DFT results

| crystal | space group | system | functional | volume [Å³ per atom] | measured |
|---|---|---|---|---|---|
| Y3Ni2CuAl3 | P-62m, No. 189 | - | r2SCAN | 18.3 | - |
| Y3IrPd2Tl3 | P-62m | - | r2SCAN | 22.1 | - |
| Cs2AgH3 | C2/m, No. 12 | - | r2SCAN | 26.0 | - |
| LiTaWO6 | C2/m | - | r2SCAN | 11.6 | - |
| TiFe2Al5 | I4/mmm, No. 139 | - | r2SCAN | 14.1 | - |
| ScInF6 | Imma, No. 74 | - | r2SCAN | 20.8 | - |
| RbInO2 | R-3m | - | r2SCAN | 15.5 | - |
| Fe3AlO6 | R3m, No. 160 | - | r2SCAN | 10.3 | - |
| NaVO3 | C2/c, No. 15 | no spin | r2SCAN | 11.7 | NaVO3 (Cc): volume 13.74 Å³/atom (diffraction) |
| Fr2LiIr(CN)6 | Fm-3m, No. 225 | - | r²SCAN+rVV10 | 18.9 | - |
| Lu2ScTe3 | R-3, No. 148 | - | r2SCAN | 27.1 | - |
| GdPd8Bi | P4/m, No. 83 | - | r2SCAN | 16.9 | - |
| TlCu3S2 | R-3m, No. 166 | - | HSE06 | 25.0 | - |
| CoAuO2 | R-3m, No. 166 | - | r²SCAN+rVV10 | 10.8 | - |
| Na4EuSi2Te6 | C2, No. 5 | - | PBE | 32.2 | - |
| Tl2LuYO4 | P3m1, No. 156 | - | HSE06+D3 | 16.3 | - |
| LiHCl2 | P-42_1m, No. 113 | - | optB86b-vdW | 18.1 | - |
| Na2AgHgCl6 | P2_1/c, No. 14 | - | r²SCAN+rVV10 | 23.7 | - |
| Ba2Mn2Sn3Sb2 | P4mm, No. 99 | - | r2SCAN | 30.8 | - |
| YMnRh | Imma, No. 74 | - | r2SCAN | 18.1 | - |
| Cu3Ni2S12 | P2/m, No. 10 | - | r²SCAN+rVV10 | 16.3 | - |
| EuCuF4 | I4/mcm, No. 140 | - | r2SCAN | 13.8 | - |
| Y2Co3Si8 | I4mm | - | r2SCAN | 14.8 | - |
| CaBe2Si2 | I4/mmm, No. 139 | no spin | r2SCAN | 15.1 | - |
| CoSbF6 | R-3, No. 148 | - | r²SCAN+U | 14.5 | - |
| HfTi2Cr3Ge3 | P2_1/c, No. 14 | - | r2SCAN | 15.7 | - |
| KF·2H2O | Pmc21 | - | r²SCAN+rVV10 | 11.2 | - |
| Se3Br2 | C2/m, No. 12 | - | r²SCAN+D4 | 35.0 | - |
| Ti2BeB4 | Immm, No. 71 | - | r2SCAN | 9.2 | - |
| SmTl3 | Pm-3m | - | PBE | 27.9 | volume 26.16 Å³/atom (diffraction) |
| LaF3 | P63/m | - | PBE0 | 16.6 | LaF3 (P-3c1): volume 13.69 Å³/atom (diffraction) |
| ZnHfS3 | P3m1 | - | r²SCAN+rVV10 | 21.6 | - |